{"compound": "AgZnCaBa", "space_group": "Amm2, No. 38", "method": "PBEsol", "formation energy per atom [eV atom⁻¹]": -0.2}
{"compound": "SnHf3O8", "space_group": "I-42m, No. 121", "method": "r2SCAN", "highest phonon frequency at q = 0 for the cell used in the calculation [cm-1]": 727.6}
{"compound": "Zn2Cd3S2Te3", "space_group": "Imm2", "method": "PET-MAD-S 1.6 (machine-learned potential)", "bulk modulus K [GPa]": 48}
{"compound": "In3GaN4", "space_group": "P-43m", "method": "PBEsol", "Tr(κ_L)/3 at 300 K [W m-1 K-1]": 71.13, "κ_l,avg (300 K, no isotope scattering) [W m-1 K-1]": 72.58}
{"compound": "Mo2SSeTe2", "space_group": "R3m, No. 160", "method": "rVV10", "formation energy per atom [eV atom⁻¹]": -0.4}
{"compound": "Rb2SICl3Br2", "space_group": "Fmm2, No. 42", "method": "HSE06", "calculated band-gap energy [eV]": 2.1}
{"compound": "chalcopyrite CuAlS2", "space_group": "I-42d", "system": "+3% uniaxial strain along [001]", "method": "r2SCAN+D3(BJ)", "remark": "without LO-TO splitting", "maximum zone-center phonon frequency (no LO-TO splitting) [cm-1]": 451, "experiment": "unstrained CuAlS2 (I-42d): highest zone-centre phonon 446 cm⁻¹ (single crystal, 300 K, Raman scattering)"}
{"compound": "AlCuOs", "space_group": "P4/nmm, No. 129", "method": "SCAN", "remark": "doubtful: it includes the strain energy of another functional's geometry", "formation energy per atom [eV atom⁻¹]": -0.3}